C49 titanium disilicide ((010)-plane biaxial strain: +0.5%) was studied in PBE, where its maximum first-shell Si–neighbour separation r_max equals 2.825 Å and its strain perpendicular to the (010) plane equals -0.316 %. Measurements on WO3 (P21/c) find a smallest direct gap of 3.5 eV (direct optical gap, photoelectrochemical). Within r2SCAN, hexagonal WO3 in P6/mmm is found to have a theoretical minimum direct energy gap of 1.734 eV. As measured, Al0.75Ga0.25N (alloy, wurtzite, P63mc) has a band gap of 5.25 eV (film, 300 K, deep-UV photoluminescence). Within LDA, Al3GaN4 in No. 156 (uniaxially strained by +1.6% along [0001], zero transverse strain) is found to have a theoretical minimum direct energy gap of 3.340 eV. HfN3Ti2 in No. 164 was studied in PBE, where its ΔHf equals -1.72 eV atom⁻¹. MgO2Zn in No. 26 (uniaxially strained by -1.6% along [100]) was studied in PBEsol, where its unit cell dimension a equals 3.220 Å, its lattice parameter b equals 5.650 Å, its c equals 5.189 Å, its D_calc equals 4.281 g/cm^3, its ⟨dNN⟩ equals 1.964 Å and its minimum first-shell distance around O equals 1.957 Å. Within PET-OMat-S (machine-learned potential), CrHfN2 in No. 174 (remark: not the ground state) is found to have a bulk modulus B of 227 GPa. Ga3InN4 in No. 156 was studied in PBEsol, where its CBM effective mass equals 0.11 m0. CoSnO3 (cobalt metastannate) in No. 148 was studied in rev-vdW-DF2 (remark: not the ground state), where its net magnetization equals 0.00 Bohr magnetons per atom. Within rev-vdW-DF2, MoSeTe3Ti in No. 156 is found to have a unit cell dimension a of 3.570 Å, a c of 13.53 Å, a D_calc of 6.732 g/cm^3 and a ⟨dNN⟩ of 2.684 Å. Within r2SCAN, Na4PtRuSb4 in No. 12 (uniaxially strained by +2.25% along [010], zero transverse strain) is found to have a DOS within ~0.2 eV of EF of 0.345 states/eV per atom. TaNbMo2S8 in Imm2 (+1% biaxial strain in the (010) plane) was studied in PBE+D3(BJ), where its strain energy equals 2.635 meV/atom and its direction-averaged in-plane stress σip (positive for tension) equals 2.562 GPa. Ge5Si3Sn2 in No. 160 (uniaxially strained by -3% along [1-100]) was studied in PBE, where its c equals 51.03 Å, its D_calc equals 4.613 g/cm^3, its ⟨dNN⟩ equals 2.469 Å, its minimum first-shell distance around Ge equals 2.435 Å, its maximum first-shell Ge–neighbour separation r_max equals 2.593 Å and its average transverse strain equals 0.732 %.